DFT results

When orthorhombic Sc$_{6}$Zn$_{4}$CdSi (Cmmm) is calculated with r2SCAN, the crystal density is 4.939 g/cm3, the mean NN distance is 2.828 angstrom, the lattice parameter a is 4.713 angstrom, the lattice constant b is 14.24 angstrom, the c-axis length is 6.730 angstrom and the average nearest-neighbor distance around Zn (CN = 8) is 2.898 angstrom. When tetragonal CdHgS$_{2}$ (P4/mmm) is calculated with r2SCAN, the crystal density is 7.537 g/cm3, the mean NN distance is 2.747 angstrom, the average nearest-neighbor distance around Cd (CN = 6) is 2.749 angstrom and the average nearest-neighbor distance around Hg (CN = 6) is 2.749 angstrom. When HfZr5C3O2 (Cm) is calculated with r2SCAN, the crystal density is 7.753 g/cm3, the mean NN distance is 2.261 angstrom, the lattice parameter a is 5.709 angstrom, the lattice constant b is 9.857 angstrom, the c-axis length is 5.682 angstrom and the angle β between the conventional lattice vectors a and c is 109.7 deg. When AgGaSe2 (Pna21) is calculated with HSE06, the crystal density is 5.525 g/cm3, the mean NN distance is 2.474 angstrom, the lattice parameter a is 7.022 angstrom, the lattice constant b is 8.442 angstrom, the c-axis length is 6.805 angstrom and the average nearest-neighbor distance around Se (CN = 4) is 2.546 angstrom. When AgGaSe2 (Pna21) is measured, a = 6.824, b = 8.346, c = 6.669 Å (nanostructure, powder XRD, on the paper's own axes). When AgGaSe2 (chalcopyrite, I-42d) is measured, the density is 5.84 g/cm³ (X-ray). When monoclinic InAl$_{3}$P$_{3}$As (Pm) is calculated with HSE06, the crystal density is 3.394 g/cm3, the mean NN distance is 2.395 angstrom, the lattice parameter a is 6.524 angstrom, the lattice constant b is 3.967 angstrom, the c-axis length is 6.874 angstrom and the angle β between the conventional lattice vectors a and c is 90.03 deg. We ran PBEsol on monoclinic Co$_{4}$Fe$_{4}$PdPt$_{3}$Ni$_{4}$ (C2/m) and found that its crystal density is 11.98 g/cm3, its mean NN distance is 2.536 angstrom, its lattice parameter a is 8.876 angstrom, its lattice constant b is 10.36 angstrom, its c-axis length is 5.075 angstrom and its angle β between the conventional lattice vectors a and c is 124.6 deg. We ran r2SCAN on BaMgIn2Ga2 (P-3m1) (remark: doubtful) and found that its crystal density is 5.619 g/cm3. When Mg2SeCl2 (P-3m1) is calculated with r2SCAN+D3(BJ), the crystal density is 3.093 g/cm3, the mean NN distance is 2.554 angstrom and the average nearest-neighbor distance around Se (CN = 6) is 2.683 angstrom. When Fe10Ga5Sn (Immm) is calculated with PBEsol, the crystal density is 8.678 g/cm3, the mean NN distance is 2.501 angstrom, the lattice parameter a is 7.129 angstrom, the lattice constant b is 7.338 angstrom, the c-axis length is 7.505 angstrom and the average nearest-neighbor distance around Ga (CN = 12) is 2.593 angstrom. When orthorhombic WS$_{2}$ (Pmn2$_{1}$) is calculated with r2SCAN+D3(BJ), the crystal density is 7.480 g/cm3, the mean NN distance is 2.408 angstrom, the lattice parameter a is 3.235 angstrom, the lattice constant b is 5.694 angstrom, the c-axis length is 11.95 angstrom and the average nearest-neighbor distance around S (CN = 3) is 2.435 angstrom. Experimentally, WS2 (tungstenite, P63/mmc) has a density of 7.7325 g/cm³ (X-ray). We ran r2SCAN on rhombohedral Ti$_{3}$CuAg$_{2}$Al$_{9}$ (R3) and found that its crystal density is 4.213 g/cm3, its mean NN distance is 2.592 angstrom, its lattice parameter a is 7.413 angstrom, its c-axis length is 16.54 angstrom, its average nearest-neighbor distance around Cu (CN = 11) is 2.695 angstrom and its average nearest-neighbor distance around Ag (CN = 11) is 2.773 angstrom. When tetragonal BaAu$_{3}$Ge (P4/nmm) is calculated with r2SCAN, the crystal density is 11.35 g/cm3, the mean NN distance is 2.733 angstrom and the average nearest-neighbor distance around Ge (CN = 5) is 2.585 angstrom. When AuTaS3 (Cmcm) is calculated with r2SCAN, the crystal density is 8.466 g/cm3, the mean NN distance is 2.456 angstrom, the lattice parameter a is 3.394 angstrom, the lattice constant b is 14.36 angstrom, the c-axis length is 7.634 angstrom and the average nearest-neighbor distance around Au (CN = 2) is 2.365 angstrom. When tetragonal Rb$_{4}$NaAgLi$_{2}$Te$_{4}$ (I$\bar{4}$2m) is calculated with PBEsol, the crystal density is 4.212 g/cm3, the mean NN distance is 3.140 angstrom, the lattice parameter a is 7.004 angstrom, the c-axis length is 16.02 angstrom, the average nearest-neighbor distance around Na (CN = 4) is 3.013 angstrom and the average nearest-neighbor distance around Ag (CN = 4) is 2.870 angstrom. When monoclinic Cs$_{2}$Rb$_{4}$Au$_{6}$Sb$_{3}$As (Pm) is calculated with PBEsol, the crystal density is 7.190 g/cm3, the mean NN distance is 3.006 angstrom, the lattice parameter a is 8.086 angstrom, the lattice constant b is 6.438 angstrom, the c-axis length is 10.35 angstrom and the angle β between the conventional lattice vectors a and c is 107.1 deg. When hexagonal Ca$_{6}$Cu$_{6}$AsP$_{3}$Sb$_{2}$ (P$\bar{6}$) is calculated with r2SCAN, the crystal density is 4.987 g/cm3, the mean NN distance is 2.692 angstrom, the lattice parameter a is 6.845 angstrom, the c-axis length is 8.479 angstrom, the average nearest-neighbor distance around As (CN = 9) is 2.850 angstrom and the average nearest-neighbor distance around P (CN = 9) is 2.793 angstrom. When rhombohedral MgLa$_{2}$FeSe$_{3}$S$_{3}$ (R3) is calculated with PBEsol, the crystal density is 5.428 g/cm3, the mean NN distance is 2.462 angstrom, the lattice parameter a is 7.019 angstrom, the c-axis length is 14.87 angstrom, the average nearest-neighbor distance around S (CN = 2) is 2.394 angstrom and the average nearest-neighbor distance around Se (CN = 2) is 2.525 angstrom. When Sc2HfZrRh12 (I4/mmm) is calculated with r2SCAN, the crystal density is 11.04 g/cm3, the mean NN distance is 2.756 angstrom, the lattice parameter a is 7.828 angstrom, the c-axis length is 7.825 angstrom, the average nearest-neighbor distance around Zr (CN = 12) is 2.776 angstrom and the average nearest-neighbor distance around Hf (CN = 12) is 2.758 angstrom. We ran r2SCAN on W2Ru2CoPdSi6 (Fmm2) and found that its crystal density is 8.186 g/cm3, its mean NN distance is 2.392 angstrom, its lattice parameter a is 8.006 angstrom, its lattice constant b is 8.126 angstrom, its c-axis length is 11.27 angstrom and its average nearest-neighbor distance around Co (CN = 8) is 2.367 angstrom. We ran HSE06 on monoclinic Zn$_{5}$CdBe$_{2}$S$_{4}$Te$_{4}$ (Cm) and found that its crystal density is 4.868 g/cm3, its mean NN distance is 2.323 angstrom, its lattice parameter a is 13.92 angstrom, its lattice constant b is 8.100 angstrom, its c-axis length is 8.073 angstrom and its angle β between the conventional lattice vectors a and c is 124.8 deg. We ran r2SCAN on Ta3Nb2Se4 (Cm) and found that its crystal density is 10.33 g/cm3, its mean NN distance is 2.638 angstrom, its lattice parameter a is 13.98 angstrom, its lattice constant b is 3.418 angstrom, its c-axis length is 9.865 angstrom and its angle β between the conventional lattice vectors a and c is 134.6 deg. We ran PBEsol on triclinic AgAu$_{3}$Hg$_{4}$Se$_{2}$S$_{2}$ (P1) and found that its crystal density is 9.686 g/cm3, its mean NN distance is 2.397 angstrom, its lattice parameter a is 6.249 angstrom, its average nearest-neighbor distance around S (CN = 3) is 2.363 angstrom and its average nearest-neighbor distance around Se (CN = 3) is 2.479 angstrom. We ran PBEsol on Co4PdPt3 (Cm) and found that its crystal density is 14.94 g/cm3, its mean NN distance is 2.467 angstrom, its lattice parameter a is 5.302 angstrom, its lattice constant b is 8.022 angstrom, its c-axis length is 5.023 angstrom and its angle β between the conventional lattice vectors a and c is 105.3 deg. When SrPb2Te2Se (C2) is calculated with HSE06, the crystal density is 6.855 g/cm3, the mean NN distance is 3.160 angstrom, the lattice parameter a is 7.907 angstrom, the lattice constant b is 13.75 angstrom, the c-axis length is 7.893 angstrom and the angle β between the conventional lattice vectors a and c is 109.2 deg. When Cu2ZnGa2Se4S (Cm) is calculated with r2SCAN, the crystal density is 5.287 g/cm3, the mean NN distance is 2.359 angstrom, the lattice parameter a is 20.39 angstrom, the lattice constant b is 3.899 angstrom, the c-axis length is 5.585 angstrom and the angle β between the conventional lattice vectors a and c is 105.8 deg. We ran r2SCAN on Ru2Ni6SiGe3 (Pm) and found that its crystal density is 9.153 g/cm3, its mean NN distance is 2.333 angstrom, its lattice parameter a is 5.594 angstrom, its lattice constant b is 3.672 angstrom, its c-axis length is 7.068 angstrom and its angle β between the conventional lattice vectors a and c is 90.29 deg. When tetragonal Zr$_{2}$TiPd$_{5}$ (I4/mmm) is calculated with r2SCAN, the crystal density is 9.395 g/cm3, the mean NN distance is 2.731 angstrom, the lattice parameter a is 4.816 angstrom, the c-axis length is 23.24 angstrom, the average nearest-neighbor distance around Ti (CN = 14) is 2.994 angstrom and the average nearest-neighbor distance around Zr (CN = 14) is 3.003 angstrom. We ran r2SCAN on monoclinic Sr$_{2}$Pd$_{3}$ZnAlGa$_{3}$ (Cm) and found that its crystal density is 6.584 g/cm3, its mean NN distance is 2.706 angstrom, its lattice parameter a is 8.772 angstrom, its lattice constant b is 8.822 angstrom, its c-axis length is 11.27 angstrom and its angle β between the conventional lattice vectors a and c is 112.9 deg. We ran r2SCAN on tetragonal Pb$_{2}$ZnReO$_{6}$ (I4/m) and found that its crystal density is 9.956 g/cm3, its mean NN distance is 2.079 angstrom, its lattice parameter a is 5.561 angstrom, its c-axis length is 8.220 angstrom and its average nearest-neighbor distance around Pb (CN = 12) is 2.833 angstrom. When orthorhombic Zr$_{3}$SnO$_{8}$ (Immm) is calculated with HSE06, the crystal density is 5.706 g/cm3, the mean NN distance is 2.079 angstrom, the lattice parameter a is 6.475 angstrom, the lattice constant b is 6.819 angstrom, the c-axis length is 6.860 angstrom and the average nearest-neighbor distance around Sn (CN = 6) is 2.074 angstrom. We ran r2SCAN on In4Ta3NbO16 (C2) and found that its crystal density is 7.683 g/cm3, its mean NN distance is 1.961 angstrom, its lattice parameter a is 9.679 angstrom, its lattice constant b is 11.58 angstrom, its c-axis length is 7.080 angstrom and its angle β between the conventional lattice vectors a and c is 132.6 deg. When cubic Sc$_{4}$Te$_{3}$Se (Pm$\bar{3}$m) is calculated with r2SCAN, the crystal density is 5.455 g/cm3, the mean NN distance is 2.901 angstrom, the lattice parameter a is 5.802 angstrom, the average nearest-neighbor distance around Se (CN = 6) is 2.901 angstrom and the average nearest-neighbor distance around Te (CN = 6) is 2.901 angstrom.